Simulation summary

Formula; Space group; System; experiment; Theory; Average volume per atom [Å³/atom]
nickel aluminum zirconium nitride (Ni2AlZr2N5); Pc; -; -; r²SCAN; 10.8
CuAl2O4; I41/amd; -; CuAl2O4 (Fd-3m): volume 9.33 Å³/atom (diffraction); r2SCAN+U; 9.3
bismuth indate (BiInO3); Pnma; treated as non-magnetic; BiInO3 (Pna21): volume 13.99 Å³/atom (diffraction); r²SCAN; 14.5
mercury nickel oxide (HgNi2O3); R-3m; -; -; r2SCAN+U; 11.5
lithium iron fluoride (Li2FeF4); P-42m; -; -; r2SCAN+U; 12.5
CoIr intermetallic; P-6m2; -; -; r²SCAN; 12.9
zirconium titanium nitride (Zr2TiN4); C2/m; -; -; r²SCAN; 12.0
westerveldite (iron monoarsenide); -; -; volume 13.81 Å³/atom (diffraction); r2SCAN+rVV10; 13.8